Computed values

| formula | symmetry | system | functional | mean atomic volume [A^3/atom] | experiment |
|---|---|---|---|---|---|
| ordered Sr₀.₅Ca₀.₅Sb₂ | P1̄, No. 2 | - | HISS | 31 | - |
| rhombohedral perovskite potassium niobate | - | +0.8% biaxial strain in the (11-20) plane | PET-OMat-S+D3(BJ) (machine-learned potential) | 13 | unstrained KNbO3 (P4mm): volume 12.98 Å³/atom (diffraction) |